DFT results

LaCoNiB2 in I-4m2
functional: HSE06
density of electronic states g(E) within roughly 0.2 eV on either side of the Fermi level: 0.275 states/eV per atom
Voigt–Reuss–Hill shear modulus: 93.53 GPa
Hill Young's modulus EH: 230.6 GPa
elastic constant C11: 298.8 GPa
elastic constant C12: 88.90 GPa
elastic constant C13: 82.93 GPa

Cd3As2O8 in P-1
functional: vdW-DF-cx
calculated smallest direct gap: 1.872 eV

intermetallic MgCu2Zn in P4/mmm, tetragonal
functional: r2SCAN
remark: doubtful
average vF: 12.15 10⁵ m/s

Cd4S3Se in I4/mmm
functional: r2SCAN
formation enthalpy: -0.7 eV atom⁻¹

LuTi2Ga4 in I4/mmm, +3.6% uniaxial strain along [001]
functional: r2SCAN
mean lateral strain ε_lat: -0.736 %

GaAlNAs in R3m, +1.2% shear strain between [0001] and [11-20]
functional: HSE06
density of electronic states g(E) within roughly 0.2 eV on either side of the Fermi level: 0.112 states/eV per atom

intermetallic Hf3AgCu2 in P4/mmm, tetragonal
functional: r2SCAN
theoretical density: 12.12 g/cm³
mean nearest-neighbour distance: 2.807 angstrom
cell parameter a: 3.194 angstrom
unit-cell parameter c: 10.35 angstrom
mean bond length between the Ag site and its 14 nearest neighbours: 3.128 angstrom

Pb2ZnSnSe4 in P2/m
functional: PBEsol
incompressibility: 58 GPa

barium aluminum nickel germanide (Ba2AlNi3Ge4) in C222, orthorhombic
functional: PBEsol
density of electronic states g(E) within roughly 0.4 eV on either side of the Fermi level: 0.599 states/eV per atom
maximum zone-centre vibrational frequency of the computational cell: 309.2 1/cm

intermetallic MoCr7 in I4/mmm, tetragonal, biaxial ε∥ = +1%, (001) plane
functional: r2SCAN
mean atomic volume: 12 A^3/atom

intermetallic Pd5Al7 in I4mm, tetragonal
functional: HSE06
calculated electronic band gap: 0.0 eV

intermetallic CoPt4Ni in P4/mmm, tetragonal, +0.75% [100] uniaxial strain
functional: HSE06
mean atomic volume: 14 A^3/atom

kesterite CZTSe in I-4, tetragonal, biaxial ε∥ = +1%, (001) plane
functional: PBEsol
remark: without LO-TO splitting
highest phonon wavenumber at q = 0 (without LO–TO splitting): 219 1/cm
measured: unstrained Cu2ZnSnSe4 (I-4): highest zone-centre phonon 236 cm⁻¹ (powder, Raman)

WVS2Se2 in P3m1, trigonal
functional: r2SCAN+D3(BJ)
remark: without LO-TO splitting
highest phonon wavenumber at q = 0 (without LO–TO splitting): 425 1/cm

tantalum tungsten molybdenum nitride (TaWMoN3) in R3, rhombohedral
functional: HSE06
density of electronic states g(E) within roughly 0.2 eV on either side of the Fermi level: 0.401 states/eV per atom

calcium niobium nitride (Ca3NbN3) in Cmcm, orthorhombic
functional: SCAN
remark: doubtful: it includes the strain energy of another functional's geometry
formation enthalpy: -1.2 eV atom⁻¹